First-principles data

- Ba2 O6 Sn1 Ti1 (space group No. 225): RPBE formation energy per atom -2.52 eV atom⁻¹
- CuZn3O4 (space group Cm): MACE-MPA-0 (machine-learned potential) (remark: without LO-TO splitting) highest phonon wavenumber at q = 0 (without LO–TO splitting) 497 cm^-1
- I1 La1 O1 (space group No. 129): GW (G0W0 from PBE) calculated bandgap 5.45 eV [experiment: optical gap = 4.82 eV (powder, diffuse reflectance edge)]
- Co3 Mo1 (space group No. 187): DFT-r2SCAN formation energy per atom 0.24 eV atom⁻¹ [experiment: Co3 Mo1 (P63/mmc): formation enthalpy = -21.2 kJ/mol, or -0.05493 eV/atom (298 K, solid-electrolyte emf data)]
- Hf1 O6 Si1 Zr1 (space group No. 17), ordered P2221 structure with 100% unlike-atom pairs: DFT-HSE06 (remark: doubtful: it includes the strain energy of another functional's geometry) ΔE relative to the P2 configuration 0.019 meV per atom
- Ba1 O6 Sr1 Ti2 (space group No. 225), biaxially strained by +2.4% in the (001) plane: DFT-PBEsol density 5.482 g/cm3, average nearest-neighbor distance ⟨dNN⟩ 2.142 Å, d_min(Ba–first shell) 2.798 Å, longest Ba bond length in the first coordination shell 2.851 Å, εzz (z normal to the (001) plane) -1.455 %
- Si7 Sn1 (space group No. 115): DFT-PBEsol incompressibility 82 GPa
- Ca1 Si1 V1 (space group No. 129), cell parameters taken from CaMnSi: DFT-PBEsol calculated bandgap 0.00 eV
- Ge1 O8 Si2 W1 (space group No. 156): DFT-PBEsol V/N 21.5 Å3/atom
- orthorhombic LaInO₃ (space group No. 62), ε_[010] = +0.75%, uniaxial: MACE-MPA-0 (machine-learned potential) V/N 14.4 Å3/atom [experiment: unstrained LaInO3 (Pnma): volume = 13.97 Å³/atom (295 K, diffraction)]
- Ru1 Y3 (space group No. 62), biaxially strained by -1% in the (001) plane: DFT-PBEsol energy difference ΔE with respect to the unstrained lattice 1.867 meV per atom, average in-plane stress (tensile positive) -1.109 GPa
- Hf1 O9 Sr3 Ti2 (space group No. 123): DFT-r2SCAN (remark: doubtful: it includes the strain energy of another functional's geometry) formation energy per atom -3.55 eV atom⁻¹
- Hf2 O6 Pb1 Sn1 (space group No. 38): vdW-DF formation energy per atom -2.82 eV atom⁻¹
- Co3 Fe2 Ni3 (space group No. 166): PET-OMat-S (machine-learned potential) formation energy per atom 0.06 eV atom⁻¹
- trigonal Te (space group No. 152): DFT (LDA) V/N 32.1 Å3/atom [experiment: volume = 33.94 Å³/atom (diffraction)]
- Al3 Sc2 Ta2 (space group No. 191): PET-OMat-S (machine-learned potential) (remark: without LO-TO splitting) highest phonon wavenumber at q = 0 (without LO–TO splitting) 447 cm^-1